| compound | symmetry | system | observed | functional | volume [Å³ per atom] |
|---|---|---|---|---|---|
| Pt5Cd intermetallic | P4/mmm | - | - | vdW-DF-C09 | 16 |
| TiV2 | Cmmm | - | - | r2SCAN+SOC | 15 |
| Nb4InC2P | P-6m2 | - | - | HSE06 hybrid DFT | 15 |
| ZrCuGaAl | Pmmm | - | - | PET-MAD-S 1.6 (machine-learned potential) | 16 |
| Al4Pb intermetallic | I4/m | - | - | HSE06 hybrid DFT | 20 |
| CdP2 (cadmium diphosphide) | Pna2_1 | +2.4% isotropic strain within the (001) plane | unstrained CdP2 (Pna21): volume = 23.07 Å³/atom (diffraction) | HSE06 hybrid DFT | 24 |
| CHf2S | R-3m | - | - | r2SCAN+SOC | 15 |
| Mo3WN2 | Pmm2 | - | - | HSE06 hybrid DFT | 12 |
| CGeSi | P3m1 | at p = 3 GPa | - | PET-OMat-S (machine-learned potential) | 14 |
| cadmium zinc telluride Cd3Zn2Te5 | R3m | - | - | Stillinger-Weber (force field) | 32 |
| Pt3Pd intermetallic | I4/mmm | - | - | DFT (PBEsol) | 15 |
| RbNaS | P4/nmm | - | volume = 27.78 Å³/atom (diffraction) | AM05 | 28 |